First-principles data

formula, symmetry, case, functional, remark, result, experimental value
rhombohedral LiBiO2 (lithium bismuth oxide), "R-3m, No. 166", -, revPBE+D3(BJ), -, calculated minimum vertical band gap 1.399 eV, -
CdBrI, -, "isolated sheet, +1.6% biaxial strain in its plane", WC, doubtful, IP 6.6 eV, -
rhombohedral ordered NaTa0.5Nb0.5O3, "R3, No. 146", -, AM05, -, CBM effective mass 0.61 m_0, -
monoclinic ordered YTa0.5Nb0.5O4, "C2, No. 5", -, PBEsol, -, formation enthalpy -3.3 eV per atom, -
tetragonal SrPbBr4 (strontium lead bromide), "P4/nmm, No. 129", -, PBEsol+D3(BJ), doubtful: it includes the strain energy of another functional's geometry, formation enthalpy -1.6 eV per atom, -
orthorhombic TiVSi4 (titanium vanadium silicide), "F222, No. 22", +2% biaxial strain in the (100) plane, PET-OMAD-S (machine-learned potential), -, volume 14 Å3/atom, -
monoclinic ordered LaGa0.5Al0.5O3, "C2/m, No. 12", -, SCAN, -, CBM effective mass 0.67 m_0, -
MnIr3O4F6, Fm-3m, -, PBE+U, -, magnetic moment 0.4 μB/atom, -
C1b MnPtSn, -, at 6 GPa, PBEsol, without LO-TO splitting, highest phonon wavenumber at q = 0 (without LO–TO splitting) 199 1/cm, -
Eu2Sc2Ni7Ge2, Pbam, -, PBE+U, -, maximum atom-resolved spin moment 6.720 μ_B, -
β-tungsten disilicide, -, -, PBE, -, isotropic shear modulus μ (Hill approximation) 147.5 GPa; VRH Young's modulus 361.9 GPa; elastic stiffness coefficient c11 423.4 GPa; elastic stiffness coefficient c12 79.06 GPa; elastic stiffness coefficient c13 143.1 GPa; elastic stiffness coefficient c33 411.9 GPa, "WSi2 (I4/mmm): shear modulus 204 GPa, Young's modulus 468 GPa"
trigonal ordered CdTe0.25S0.25Se0.5, "P3m1, No. 156", -, PBEsol, -, volume 29 Å3/atom, -
tetragonal copper aluminum oxide, "P4/mmm, No. 123", -, r2SCAN, -, DOS within ~0.2 eV of E_F 0.187 states/eV per atom; Fermi velocity averaged over the Fermi surface 1.787 10⁵ m/s, -
Ni3SeO6, R3, +1% biaxial strain in the (10-10) plane, PBEsol, not the ground state, maximum atom-resolved spin moment 1.527 μ_B; elastic strain energy 1.778 meV/atom; average in-plane stress (tensile positive) 2.915 GPa, -
rhombohedral ScAgF4 (scandium silver fluoride), "R-3m, No. 166", -, SevenNet-0 (machine-learned potential), -, formation enthalpy -2.9 eV per atom, -
rhombohedral Li2ZrWO6 (lithium zirconium tungsten oxide), "R3, No. 146", -3% biaxial strain in the (0001) plane, PBE, -, strain component in the direction normal to (0001) 1.986 %, -
monoclinic HfO2, P21/c, -0.75% biaxial strain in the (001) plane, MACE-MPA-0 (machine-learned potential), -, elastic strain energy 1.614 meV/atom; average in-plane stress (tensile positive) -2.943 GPa, -
ZrS, P4/nmm, -, r2SCAN, -, volume 18 Å3/atom, volume 19.88 Å³/atom (diffraction)
cubic hafnium nitride, "Fm-3m, No. 225", on the lattice of InN, PET-OMAD-S (machine-learned potential), -, bulk modulus K 165 GPa, unstrained HfN (Fm-3m): bulk modulus 260 GPa
MgZn2N2, P-3m1, -, PET-OMAD-S (machine-learned potential), -, isotropic shear modulus μ (Hill approximation) 60.83 GPa; VRH Young's modulus 159.1 GPa; elastic stiffness coefficient c11 254.1 GPa; elastic stiffness coefficient c12 105.7 GPa; elastic stiffness coefficient c13 88.30 GPa; elastic stiffness coefficient c33 186.8 GPa, -
trigonal SnZnO2 (tin zinc oxide), "P3m1, No. 156", -, r2SCAN, -, volume 16 Å3/atom, -
monoclinic PdNi7Ge4Si4, "Pm, No. 6", +1.5% biaxial strain in the (001) plane, PBEsol, -, calculated bandgap 0.0 eV, -
cubic Co-Ag-Al compound Co2AgAl, "Fm-3m, No. 225", -, LAK, -, magnetic moment 0.6 μB/atom, -
anatase-type SnO2, I41/amd, on the lattice of ZrO2, GLLB-SC, -, calculated minimum vertical band gap 3.732 eV, unstrained SnO2 (P42/mnm): band gap 3.62 eV (300 K)
monoclinic ZrTi2N3 (zirconium titanium nitride), "P2/m, No. 10", -, PBEsol, -, volume 10 Å3/atom, -
rhombohedral arsenic trichloride, "R-3, No. 148", at 1 GPa, rev-vdW-DF2, -, hole effective mass (harmonic mean over directions) 2.764 m_0, -
2H-WSe2, P63/mmc, -1.5% biaxial strain in the (0001) plane, HSE03, -, calculated bandgap 1.2 eV, "unstrained WSe2 (layer-type, P63/mmc): band gap 1.2 eV"
Cs2CuInI6, Fm-3m, at 4 GPa, MACE-MPA-0+D3(BJ) (machine-learned potential), without LO-TO splitting, highest phonon wavenumber at q = 0 (without LO–TO splitting) 163 1/cm, -
Sr2CaTi2O7, I4mm, +2.25% shear strain between [001] and [110], PBE, "doubtful: the cells may differ in a second way, such as a distortion that only some of them made, so their differences needn't come from the stated change", average nearest-neighbour interatomic distance 2.076 Å; shortest Sr nearest-neighbour distance 2.402 Å; distance from strontium to the furthest atom in its first coordination sphere 2.832 Å, -
Ge3Si, P3m1, +0.75% biaxial strain in the (0001) plane, rSCAN, -, volume 22 Å3/atom, -
cubic barium titanate, -, "+1% uniaxial strain along [110], other dimensions held", PW91+U, -, CBM effective mass 0.67 m_0, BaTiO3 (P4mm): electron mass 6.5 m_e (n-type)
trigonal CuCd2Zn5O8 (copper cadmium zinc oxide), "P3m1, No. 156", -, PBEsol, -, DOS within ~0.4 eV of E_F 0.215 states/eV per atom; spin polarization near the Fermi level -25.13 %; maximum atom-resolved spin moment 0.279 μ_B, -